* SnBeAs₂ (space group #160), (112̄0)-oriented surface, slab thickness = 7.9 Å: DFT-LDA ionization energy 5.1 eV
* P2Te3 (space group Pnma), (010) surface, 3.8 Å film: GGA-PBEsol ionization energy 5.0 eV
* ZrO₂, (100) film, t ≈ 9 Å, outermost Zr atoms replaced with Hf: GGA-PBE ionization energy 5.2 eV
* ordered Bi₂S₀.₅Se₀.₅Te₂ (space group #12), sheet, number of layers: 2: PBE+D3(BJ) ionization energy 5.1 eV
* α-PbO2-type SnO₂ (space group #60), (001)-oriented surface, slab thickness = 10.5 Å: GGA-PBEsol ionization energy 7.3 eV; vs expt.: SnO2 (P42/mnm): ionisation energy = 8.6 eV
* GeSiO4 (space group C2221), (110) surface, 15.2 Å film: PBE+D3 ionization energy 8.2 eV
* R8 Si (space group #148), (101̄1)-oriented surface, 5.8 Å thick hydrogen-passivated film: WC ionization energy 4.7 eV
* ScYN₂ (space group #123), (110)-oriented surface, slab thickness = 14.2 Å: WC ionization energy 3.0 eV
* rock salt CaS (space group #225), (001)-oriented surface, slab thickness = 14.1 Å: GGA-PBEsol ionization energy 4.9 eV
* PbF₄ (space group #139), sheet, 1L: HSE06@PBE ionization energy 12.0 eV
* SnHfS₄ (space group #7), (010)-oriented surface, slab thickness = 18.9 Å: PBE0@PBE ionization energy 6.8 eV
* BiBr₃ (space group #12), sheet, 1L: PBE+D4 ionization energy 7.2 eV
* MgZnO2 (space group C2/m), (010) surface, 6.0 Å film: r²SCAN ionization energy 5.1 eV
* ordered Al₀.₅Ga₀.₅Te₀.₅Se₀.₂₅S₀.₂₅, sheet: HSE (remark: doubtful) ionization energy 5.4 eV
* ZnO, (101̄0)-oriented surface, slab thickness = 14.2 Å: HSE06@PBE ionization energy 7.4 eV; vs expt.: ionisation energy = 8 eV ((10-10) face)
* Al₂NP (space group #160), (112̄0)-oriented surface, slab thickness = 8.7 Å: GGA-PBEsol ionization energy 5.0 eV
* ZnTa₂S₄ (space group #164), sheet, 1L: PBE+D3(BJ) ionization energy 5.4 eV
* InBi₂SbTe₆ (space group #8), sheet, number of layers: 2: rSCAN (remark: doubtful) ionization energy 5.0 eV
* GaScMgO₄ (space group #160), (112̄0)-oriented surface, slab thickness = 8.2 Å: GGA-PBEsol ionization energy 5.7 eV
* ScAlO3 (space group R3c), (11-20) surface, 7.7 Å film: GGA-PBEsol ionization energy 6.6 eV
* CdPbTe₂ (space group #166), (112̄0)-oriented surface, slab thickness = 4.4 Å: GGA-PBE ionization energy 4.8 eV
* InGaAlSb3 (space group Imm2), (100) surface, 4.4 Å film: GGA-PBEsol ionization energy 4.9 eV
* AuCsO (space group #63), (100)-oriented surface, slab thickness = 11.6 Å: r²SCAN ionization energy 2.9 eV
* monoclinic Ga₂O₃, (100)-oriented surface, slab thickness = 6.0 Å: GGA-PBEsol ionization energy 7.1 eV